Simulation summary

crystal	symmetry	case	theory	remark	result	measured
KSnSb	P6$_{3}$mc	-	evGW0	-	computed band gap 1.01 eV	band gap 0.54 eV (powder, diffuse reflectance)
CsSmCdTe$_{3}$	Cmcm	-	HSE06	4f levels left out	computed band gap 2.15 eV	-
ZrP2S7	Fddd	(101) surface	r2SCAN+rVV10	-	surface energy 0.26 J/m²	-
La2 N1 Tl1(1 5 0) slab	Cmcm, orthorhombic	-	r2SCAN	-	surface energy 0.76 J/m²	-
Cs$_{2}$Mn$_{2}$Cl$_{7}$	Cmmm	-	r2SCAN+U+rVV10	-	net magnetic moment 0.00 μB per atom	-
BaZnIn$_{3}$	I4mm	(112)-oriented surface	r2SCAN	-	adsorption energy of whole NH3 in r2SCAN -0.64 eV	-
AgCdInS3	P21	-	r2SCAN	-	bulk modulus 59 GPa	-
Fe$_{3}$GaN	R$\bar{3}$m	(0001)-oriented surface	r2SCAN	-	work function 5.17 eV	-
Sc$_{2}$MnNi$_{3}$	P6$_{3}$/mmc	-	r2SCAN	-	largest atomic moment 3.32 μB; magnetisation 0.48 T; size of the spin polarisation at Fermi level 20 %; lead of parallel spins over the best other order 88 meV per magnetic atom	-
Hf$_{5}$N$_{4}$	I4/m	no spin	r2SCAN	-	density 13.62 g/cm³; cohesive energy 7.37 eV/atom; states at Fermi level 0.432 per eV per atom	-
BaCrTeO$_{6}$	C2	-	HSE06	-	computed least direct gap 2.91 eV; density 5.20 g/cm³; energy above competing phases 11 meV/atom	-
TaNiGe	Pnma	(101) surface, no spin	r2SCAN	-	surface energy 2.31 J/m²	-
GaSnO(BO3)	Pnma	-	r2SCAN	-	shear modulus 54 GPa; Young's modulus 135 GPa	-
CaTa$_{4}$O$_{11}$	P6$_{3}$22	(11$\bar{2}$2)-oriented surface	r2SCAN	-	surface energy 1.31 J/m²	-
wollastonite (calcium metasilicate)	P$\bar{1}$	-	DD-RSH-CAM	-	computed band gap 9.05 eV	-
Sc$_{6}$Bi$_{5}$Te	C2/m	(131)-oriented surface	PBEsol	-	surface energy 0.52 J/m²	-
Co8Pt	Cmcm	-	r2SCAN+rVV10	-	shear modulus 87 GPa; Young's modulus 233 GPa	-
half-Heusler HoPtSb	-	-	r2SCAN	-	volume 23.4 Å³ per atom	-
MnRh$_{2}$O$_{4}$	Fd$\bar{3}$m	(100)-oriented surface	r2SCAN+U+rVV10	-	ionization potential 4.21 eV	-
AgMg$_{2}$F$_{5}$	Cmcm	-	r2SCAN	-	density 4.22 g/cm³; energy above competing phases 51 meV/atom; cohesive energy 4.46 eV/atom	-
NiAl$_{7}$Ru$_{8}$O$_{32}$	P$\bar{1}$	-	r2SCAN	-	shear modulus 109 GPa; Young's modulus 283 GPa	-
TcFe$_{12}$	R$\bar{3}$	(3$\bar{1}$$\bar{2}$1)-oriented surface	r2SCAN	-	work function 4.05 eV	-
Pt$_{2}$NiGe	Fmmm	(101)-oriented surface, no spin	r2SCAN	-	surface energy 1.67 J/m²	-
MgHgSeS	R3m	-	r2SCAN+rVV10	-	volume 25.7 Å³ per atom	-
LuWO4	P2/c	neutral O vacancy, O-rich	r2SCAN+U	-	formation energy 5.51 eV	-
Be$_{2}$GeSiN$_{4}$	I$\bar{4}$	(102)-oriented surface	r2SCAN+rVV10	may be polar	surface energy 2.90 J/m²	-
MgRuGe	Pnma	(101)-oriented surface	r2SCAN+rVV10	-	surface energy 1.44 J/m²	-
bismuth oxytelluride	I4/mmm	(112)-oriented surface	r2SCAN+rVV10	-	surface energy 0.60 J/m²	-
SbO(PO4)	C2/c	-	r2SCAN+rVV10	-	volume 12.3 Å³ per atom	volume 12.35 Å³/atom (diffraction)
NaSmSe$_{2}$	R$\bar{3}$m	(10$\bar{1}$4)-oriented surface	band alignment in G0W0 (on r2SCAN's bands)	about 1.7 eV less on a face of like energy; 4f levels left out	ionisation energy by G0W0 6.21 eV; electron affinity by G0W0 2.93 eV; margin for making oxygen at pH 7 by G0W0 0.95 eV; limiting margin for splitting neutral water by G0W0 at the most stable face 0.95 eV	-
anorpiment (As2S3)	P-1	-	r2SCAN+rVV10	-	density 3.31 g/cm³; energy above competing phases 6 meV/atom; cohesive energy 3.24 eV/atom	As2S3 (amorphous): density 3.27 g/cm³ (290 K); As2S3 (phase not stated): cohesive energy 3.32 eV per atom (heats of formation)
Mg$_{5}$Rh$_{6}$Ge	Immm	-	r2SCAN	-	bulk modulus 141 GPa	-